DFT results

[v2-sregTM] BeSnSb2, (110) film, thickness: approx. 11 Å, indexing: ordered cell, substitution: P for outermost Sb (remark: doubtful: the gap is so narrow that the bands may be crossed or inverted): calculated direct gap E_g,dir = 0.270 eV
[PBEsol] tetragonal MnNi2Zn(100) surface (space group I4/mmm, No. 139), 5.6 Å thick layer: mean distance to the closest neighbouring atom = 2.434 Å, slab thickness d between the centres of the outermost atoms = 3.921 Å, minimum nearest-neighbour distance = 2.373 Å
[LDA] monoclinic Sn3Si5CGe7 (space group Cm, No. 8), neutral germanium monovacancy (VGe) (site 1 of 7), 48-atom supercell, referenced to the pure elements (remark: doubtful: it includes the strain energy of another functional's geometry): defect formation energy = 1.09 eV
[PET-MAD-S 1.6 (machine-learned potential)] tetragonal YRuSb2 (space group P4/nmm, No. 129): B_0 = 84 GPa
[HSE06] tetragonal Ba8SbAs3H4 (space group I4mm, No. 107): CBM effective mass = 0.28 m₀
[PET-OMat-S (machine-learned potential)] cubic ordered ScTe0.75Se0.25 (space group Pm-3m, No. 221): E_f = -1.18 eV per atom
[BEEF-vdW] PdAgSn2, (11-20) film, thickness ≈ 10 Å, Sb substituted for the outermost Sn: N(E) within ~0.2 eV of E_F = 0.386 states/eV per atom
[PBEsol] PbCuAsF (space group P4/nmm): atomic volume = 17.5 Å³ per atom
[r2SCAN] hexagonal RbScTe2(11-20) surface (space group P6_3/mmc, No. 194), 10.6 Å thick layer: specific surface energy = 0.39 J/m2
[r2SCAN] hexagonal NbAu2 (space group P6/mmm, No. 191): unit cell dimension a = 4.661 Å, lattice constant c = 2.744 Å; vs measured: a = 4.61, c = 2.72 Å (diffraction)
[HSE06] ζ′-Au5Sn, iron-for-tin substitution (FeSn), substituted fraction x = 1/4 (remark: doubtful): substitution energy E_sub = 0.21 eV
[r2SCAN] orthorhombic Pb6S5Se (space group Pmmm, No. 47): unit cell dimension a = 4.247 Å, lattice parameter b = 6.013 Å, lattice constant c = 12.75 Å